First-principles data

Within r2SCAN meta-GGA, CaLaAlO4 (space group I4mm) is found to have a cell volume per atom of 12.1 A^3/atom.
Within r2SCAN meta-GGA, a (010)-oriented CrB-type niobium monoboride surface is found to have a ΔE_ads of undissociated NH3 at the r²SCAN level of -1.16 eV.
AuLi14Mg (space group Amm2) was studied in r²SCAN+rVV10, where its net magnetization equals 0.00 μB/atom.
Ca16Cr15NbO48 (space group P-1) was studied in r²SCAN+U, where its incompressibility equals 192 GPa.
Within r2SCAN meta-GGA, a (201)-oriented SbSiV6 surface (space group Pm-3) is found to have an E_surf of 2.30 J/m^2.
a (001)-oriented Al4Dy2PtSi2 surface (space group I4/mmm) was studied in r2SCAN meta-GGA, where its E_surf equals 1.28 J/m^2.
Within HSE06 hybrid DFT, NiCoCr4S8 (space group F-43m) is found to have a calculated minimum vertical gap between the valence and conduction bands of 1.77 eV.
Within r2SCAN meta-GGA, Hf4N6Pr (space group Cmcm) is found to have a mass density of 11.06 g/cm3, a decomposition energy (negative if stable) of -74 meV/atom and an electronic DOS g(EF) of 0.09 per eV per atom.
Bi2AlS4Br (space group Pm) was studied in r²SCAN+D4, where its formation energy from the elements equals -0.68 eV/atom.
Zn8Ta7O24(PO4) (space group Cm) was studied in r²SCANh, where its formation energy from the elements equals -2.47 eV/atom.
Within DFT (PBEsol), LiMgPdSb (space group F-43m) is found to have a formation energy from the elements of -0.60 eV/atom.
ZnBeTe2 (space group P-4m2) was studied in the study of doping limits (r²SCAN, against HSE06's band edges), where its E_CBM − E_pin for n-type doping equals 0.81 eV and its VBM-referenced Fermi energy at the hole-doping limit equals -0.75 eV.
Mo4Ta2W3 (space group P-3m1) was studied in r2SCAN meta-GGA, where its incompressibility equals 273 GPa.
ordered Ga0.75Al0.25Sb (space group I-42m) was studied in r2SCAN meta-GGA, where its incompressibility equals 54 GPa.
Within r2SCAN meta-GGA, BaPd2Zn3 (space group P6/mmm) is found to have a shear modulus of 26 GPa and an E of 70 GPa.
Within r²SCAN+rVV10, a (131)-oriented Hf3Se surface (space group Cmcm) is found to have an E_surf of 1.81 J/m^2.
As2Ba2Zn (space group Ibam) was studied in r²SCAN+rVV10, where its elongation of the Wulff shape equals 1.093, its ECS flatness equals 1.23, its fractional area of the dominant set of symmetry-equivalent faces on the Wulff polyhedron equals 29 %, its weighted surface energy γ̄ (Wulff shape) equals 0.60 J/m^2, its formation energy of a 5 nm nanoparticle equals -1.023 eV/atom and its equilibrium morphology sphericity equals 0.91.
Within r2SCAN meta-GGA, the (111) surface of NbRe (space group Cmmm) is found to have an electron work function of 4.53 eV.
In experiments on Ba2Cu2ThS5 (C2/m), the volume is 23.49 Å³/atom (100 K, diffraction). Within r²SCAN+rVV10, Ba2Cu2ThS5 (space group C2/m) is found to have a cell volume per atom of 23.6 A^3/atom.
Hf2AuAl3 (space group P63/mmc) (no spin) was studied in r2SCAN meta-GGA, where its cell volume per atom equals 17.2 A^3/atom.
Within HSE06+D3, InRbTe (space group Cmcm) is found to have a calculated minimum vertical gap between the valence and conduction bands of 0.40 eV, a calculated band-gap energy (incl. SOC) of 0.26 eV, a mass density of 4.95 g/cm3 and a decomposition energy (negative if stable) of 19 meV/atom.
Within r²SCAN+rVV10, Al31Bi16CoSb16 (space group C2) is found to have a site magnetic moment (max.) of 2.12 μB, a spontaneous magnetization of 0.01 T, a spin polarization ratio at the Fermi energy (absolute value) of 75 % and an energetic preference for ferromagnetism over the lowest-lying alternative ordering of 9 meV per magnetic atom.
Within r2SCAN meta-GGA, a (101)-oriented Al2MoZn surface (space group I4/mmm) is found to have an E_surf of 2.14 J/m^2.
Mn6GeSi (space group C2/m) was studied in r2SCAN meta-GGA, where its cell volume per atom equals 13.2 A^3/atom.
PbPo2 (space group I4/mcm) was studied in r²SCAN+rVV10, where its net magnetization equals 0.00 μB/atom.
a (100)-oriented cubic zirconium carbide surface was studied in RPBE, where its RPBE adsorption energy of O equals -0.063 eV.
Within r²SCAN+rVV10, MgSc2 (space group Cmcm) is found to have a formation energy from the elements of -0.02 eV/atom.
Within RPBE, a (111)-oriented surface of Cu (copper) (remark: relaxed again to a volume 9% larger than its try's) is found to have a RPBE adsorption energy of N of 1.63 eV.
Within HSE06 hybrid DFT, ordered Mg0.5Zn0.5O (space group P3m1) is found to have a net magnetization of 0.00 μB/atom.
Within DFT (PBEsol), Sc4HfN4 (space group R-3m) is found to have a shear modulus of 99 GPa and an E of 248 GPa.
Ni2TiIn (space group Fm-3m) was studied in r2SCAN meta-GGA, where its calculated energy band gap equals 0.00 eV.
Within r2SCAN meta-GGA, a (010)-oriented As3Ti5 surface (space group Pnma) is found to have an E_surf of 1.26 J/m^2.